Calculated properties

We ran r2SCAN+rVV10 on Ge2Te3 (#2) and found that its magnetization M is 0.0 Bohr magnetons per atom. We ran DFT-r2SCAN on Sm2MgPtO6 (#14) (remark: 4f moments left out) and found that its magnetization M is 0.0 Bohr magnetons per atom. When ZrPd2 (#139) (gap: HSE06, wavelength: 365, period: 100, width: 30, height: 100) is calculated with r2SCAN, with independent particles, the film RI at 365 nm is 3.71 and the thin-film extinction coefficient (k) at λ = 365 nm is 2.53. When NbGeSb(001) (#129) is calculated with DFT-r2SCAN, the surface energy γ is 0.9 J/m². We ran DFT-r2SCAN on BaCa2Y6O12 (P-6) and found that its crystal density is 5.14 g cm⁻³, its signed distance to the hull of all other phases (positive above) is 39 meV atom⁻¹ and its cohesive energy is 6.71 eV per atom. When Ti2MoIn (Fm-3m) is calculated with DFT-r2SCAN, the crystal density is 7.43 g cm⁻³, the signed distance to the hull of all other phases (positive above) is 96 meV atom⁻¹, the cohesive energy is 4.55 eV per atom and the electronic DOS g(EF) is 0.70 per eV per atom. When CoPtAsO6 (P312) (temperature: 300) is calculated with DFT-HSE06, the maximum directional lattice thermal conductivity κ_lat at room temperature (BTE with HSE06 force constants) is 35.51 W/m-K, the direction-averaged LTC in the isotopically pure limit at room temperature (phonon BTE at the HSE06 level) is 34.80 W/m-K, the proportion of heat-carrying phonon scattering due to 4-phonon interactions at room temperature (Peierls-Boltzmann equation, HSE06 hybrid functional) is 1.3 %, the phonon mean free path at which the normalized cumulative κL reaches 0.5 (BTE with HSE06, T = 300 K) is 109.6 nm, the HSE06 lattice thermal conductivity in the a direction at room temperature from the phonon BTE is 35.51 W/m-K and the κph,b (300 K, HSE06 BTE) is 35.51 W/m-K. When TiTaN2 (#166) is calculated with DFT-r2SCAN, the shear modulus G is 168 GPa and the tensile modulus is 428 GPa. When LiI (P63/mmc) is calculated with r2SCAN+rVV10, the bulk modulus B is 23 GPa. When LiI (Fm-3m) is measured, the bulk modulus is 17.1 GPa (ultrasonics). When NaTl3 (#139) is calculated with DFT-r2SCAN, the crystal density is 9.39 g cm⁻³, the signed distance to the hull of all other phases (positive above) is 2 meV atom⁻¹, the cohesive energy is 1.93 eV per atom and the electronic DOS g(EF) is 0.50 per eV per atom. When cupromolybdite (Cu3Mo2O9) is calculated with r2SCAN+U, the heat of formation is -1.4 eV per atom. We ran BSE on r2SCAN on ordered CdSe0.5S0.5 (#122) and found that its S K-edge linear dichroism is 0.02 Mb and its BSE core-exciton binding energy of the first S K-edge peak is -2.1 eV. We ran r2SCAN, at 300 K with vibrations on B-phase VO2 and found that its vibrationally corrected r²SCAN volume at room temperature is 11.35 Å³/atom. As measured, it has a volume of 11.42 Å³/atom (diffraction). When Li2HgSiTe4 (I-42m) is calculated with DFT-HSE06, the magnetization M is 0.0 Bohr magnetons per atom. We ran DFT-r2SCAN on CuCd2BSe4 (#82) (temperature: 300) and found that its maximum directional lattice thermal conductivity at room temperature from the Boltzmann transport equation with r2SCAN is 3.15 W/m-K, its average LTC at room temperature excluding isotope scattering, from r2SCAN Boltzmann transport calculations is 2.98 W/m-K, its Γ_4ph/Γ_total of heat-carrying phonons at room temperature (r2SCAN, BTE) is 13.4 %, its κ-weighted median phonon MFP (r2SCAN, BTE, 300 K) is 113.4 nm, its r2SCAN phonon thermal conductivity in the a direction at room temperature from Boltzmann transport theory is 3.15 W/m-K and its r2SCAN lattice thermal conductivity κL in the b direction at room temperature from the phonon Boltzmann equation is 3.15 W/m-K. When tetragonal Ru2Ge3 is calculated with r2SCAN, of the electrons alone, at long wavelengths, the optical anisotropy Δn is 0.264 and the optical index n is 4.806. When KPb (#142) is calculated with DFT-r2SCAN, the cell volume per atom is 40 Å³/atom. In experiments on it, the volume is 39.21 Å³/atom (diffraction). We ran DFT-r2SCAN on La2ThS5 (Pnma) and found that its bulk modulus B is 72 GPa. We ran DFT-HSE06 on Cu2Al2TeS3 (C2) and found that its heat of formation is -0.8 eV per atom. We ran DFT-r2SCAN on tetradymite-type Hf2PTe2 (#166) and found that its heat of formation is -1.2 eV per atom. When ZnGaAsS (#160) is calculated with G0W0 with spin-orbit coupling, the calculated E_gap is 2.1 eV. We ran Boltzmann equation in PET-MAD, on a structure that the potential relaxed and DFT didn't, with In's mass set to 96 on MgIn2O4 (#74) (temperature: 300, mass of: In, mass: 96.0) and found that its wave-like tunneling fraction of κL at room temperature from the Boltzmann transport equation with a machine learning potential and one element's atomic mass altered is 1.58 %, its relative contribution of four-phonon processes to the scattering of heat-carrying modes at room temperature, from the Boltzmann transport equation with a machine-learned potential and one element's atomic mass modified is 3.2 %, its phonon mean free path at 50% cumulative lattice thermal conductivity at room temperature (BTE, machine-learning potential, one element's mass changed) is 112.8 nm, its a-axis lattice thermal conductivity at room temperature (BTE, machine-learned potential, atomic mass of one element modified) is 16.89 W/m-K, its κL along b at room temperature (BTE, MLIP, one element's mass modified) is 21.61 W/m-K and its κ_lat,c (300 K, BTE, ML potential, mass substitution on one element) is 18.49 W/m-K. When MgNiTe2(11-21) (#164) is calculated with DFT-r2SCAN, the surface energy γ is 0.5 J/m². When Zr6AgIn (#200) is calculated with DFT-r2SCAN, the bulk modulus B is 103 GPa.